DFT results

Within MACE-MPA-0 (machine-learned potential), Ta₂Cr₃Mn (space group R3̄m) is found to have an E_f of -0.17 eV atom⁻¹.
In₃Al₂AsSb₄ (space group R3m) ((101̄0) in-plane biaxial strain of -2%) was studied in optB88-vdW, where its computed band-gap energy equals 0.00 eV.
BeCd₄SeTe₄ (space group Imm2) was studied in r2SCAN0, where its computed Eg (direct) equals 2.557 eV.
Within PBEsol, Cu4TiSe4 (space group I-42m) is found to have an average volume per atom of 19.1 Å³ per atom.
Within r2SCAN+rVV10, double perovskite Ba₂CdTeO₆ is found to have a computed Eg (direct) of 1.891 eV. When Ba2CdTeO6 (I4/m) is measured, the band gap is 3.3 eV (powder, diffuse reflectance).
VRhZn (space group P4/nmm) ((001) in-plane biaxial strain of -1%) was studied in HSE06, where its strain energy equals 2.689 meV/atom and its average in-plane stress (σxx + σyy)/2 (tensile > 0) equals -3.203 GPa.
HfMoSn (space group I4/mmm) (on the lattice of HfNbSn) was studied in HSE06, where its computed band-gap energy equals 0.00 eV.
Within rVV10, Re₃S₃Se₂Te (space group P3m1) is found to have a density ρ of 8.433 g/cm³, an average nearest-neighbor distance of 2.506 Å, an a of 3.350 Å, a lattice parameter c of 19.05 Å and a mean distance d_avg of the 6 nearest atoms from the Re site of 2.530 Å.
Mg₃Cd₃S₄Te₂ (space group P3m1) was studied in r2SCAN, where its me* equals 0.20 m0.
CdSnAsSb (space group R3m) (+4.5% [0001] uniaxial strain) was studied in r2SCAN, where its lowest zone-centre optic mode frequency (negative when imaginary) equals 40.72 cm^-1.
Be₂CdZnSe₄ (space group Amm2) was studied in PBEsol, where its me* equals 0.16 m0.
CsNa₂LaI₆ (space group R3) was studied in SevenNet-l3i5+D3(BJ) (machine-learned potential), where its average volume per atom equals 43.4 Å³ per atom.